{"compound": "orthorhombic FeHf2NbO8", "space_group": "#35", "method": "WC", "magnetization M [μB per atom]": 0.42}
{"compound": "rhombohedral Ga2Al2SbAs3", "space_group": "#160", "method": "GFN1-xTB (tight binding)", "atomic volume [A^3/atom]": 24.0}
{"compound": "A-site-ordered perovskite BaLaCo2O6", "method": "GGA-PBE", "formation energy from the elements [eV/atom]": -1.94}
{"compound": "tetragonal Ba3SnS5", "space_group": "#140", "system": "ε_biax = +1% in the (001) plane", "method": "PET-OMAD-S+D3(BJ) (machine-learned potential)", "atomic volume [A^3/atom]": 26.6}
{"compound": "ReSSe", "system": "sheet", "method": "r2SCAN+rVV10", "remark": "doubtful", "work function [eV]": 4.40}
{"compound": "Mg3Sn", "space_group": "Pm-3m", "method": "GGA-PBEsol", "atomic volume [A^3/atom]": 22.0}
{"compound": "tetragonal ordered Mg0.5Zn0.5O", "space_group": "#115", "system": "+5.4% shear deformation between [100] and [001]", "method": "GGA-PBEsol", "calculated minimum direct band gap [eV]": 1.934, "lab value": "Mg0.5Zn0.5O (alloy, P63mc): band gap = 4.5 eV (film)"}
{"compound": "hexagonal Re3P2S3", "space_group": "#189", "method": "PET-OMAD-S (machine-learned potential)", "elastic stiffness coefficient c44 [GPa]": 63.47}
{"compound": "silicon-III", "method": "GGA-PBEsol", "bulk modulus [GPa]": 92, "lab value": "bulk modulus = 117 GPa (Si-III (bc8), pressure derivative fixed at 5, compression)"}
{"compound": "germanium monoxide (GeO)", "system": "two-dimensional structure", "method": "GGA-PBE", "conduction-band effective mass [m_0]": 0.73}
{"compound": "monoclinic Sr2LaTaAs4", "space_group": "#12", "system": "uniaxial [010] strain of +1%, laterally clamped", "method": "GGA-PBE", "nearest-neighbor distance averaged over all atoms [Å]": 2.841, "minimum first-shell distance around Sr [Å]": 3.097, "longest Sr bond length in the first coordination shell [Å]": 3.238}
{"compound": "cubic MgCu2", "space_group": "#227", "method": "r²SCAN", "formation energy from the elements [eV/atom]": -0.13, "lab value": "formation enthalpy = -33.55 kJ/mol, or -0.1159 eV/atom (calorimetry)"}